Within r2SCAN meta-GGA, PdTiNi2Ge2 [P-6m2] is found to have a volume of 13.8 Å³ per atom.
Ag4SnTe4 [I-42m] was studied in HSE06 hybrid DFT (remark: doubtful: it includes the strain energy of another functional's geometry), where its energy of formation equals -0.07 eV per atom.
Within DFT-LDA, Ni5Cu [P4/mmm] is found to have a density of states within about 0.2 eV of the Fermi level of 1.561 states/eV per atom, a spin polarisation near the Fermi level of -73.24 % and a largest spin moment on one atom of 0.658 μB.
Within DFT-LDA, CuMn2O4 [Fd-3m] (ferromagnetic alignment) is found to have a net moment of 0.71 μB per atom.
Ba2Ag2Bi2Se3S3 [Pm] was studied in r2SCAN meta-GGA, where its volume equals 27.8 Å³ per atom.
β-cristobalite SiO2 [I-42d] was studied in r2SCAN meta-GGA, where its computed smallest direct gap equals 6.526 eV. Experiment gives SiO2 (P42/mnm) an optical gap of 8.75 eV (single crystal, 290 K, optical absorption threshold).
Within SevenNet-l3i5 (machine-learned potential), Pb2Zr3O8 [C2/m] is found to have a shear modulus (Hill average) of 27.95 GPa, a Young's modulus (Hill average) of 72.98 GPa, a Poisson's ratio (Hill average) of 0.306, a longitudinal speed of sound in a polycrystal of 3.973 km/s, a transverse speed of sound in a polycrystal of 2.102 km/s and an elastic Debye temperature of 274.9 K.
stannite Cu2HgSnS4 (at a pressure of 8 GPa) was studied in MS1, where its onset of strong absorption (10 per μm) equals 1.556 eV, its reflectance at 589 nm equals 27.54 %, its refractive index at 589 nm equals 2.863, its extinction coefficient at 589 nm equals 0.939, its refractive index at 193 nm equals 2.139 and its extinction coefficient at 193 nm equals 1.565.
Within AM05, Bi2Sb2Se3Te3 [Imm2] is found to have a density of states within about 0.2 eV of the Fermi level of 0.595 states/eV per atom.
Within r2SCAN meta-GGA, Zr2Fe2GeSb [I-42d] is found to have a volume of 18.9 Å³ per atom.
Within DFT (PBEsol), rhombohedral UCdO4 (biaxially strained by +1.5% in the (0001) plane) is found to have a volume of 12.5 Å³ per atom. Experimentally, unstrained UCdO4 (Cmmm) has a volume of 14.09 Å³/atom (diffraction).
Ta3Ru3Pd2 [Pmmm] (biaxially strained by -0.75% in the (100) plane) was studied in r2SCAN meta-GGA, where its longest distance from Ta to its first shell of neighbours equals 2.939 Å and its strain normal to the (100) plane equals 0.725 %.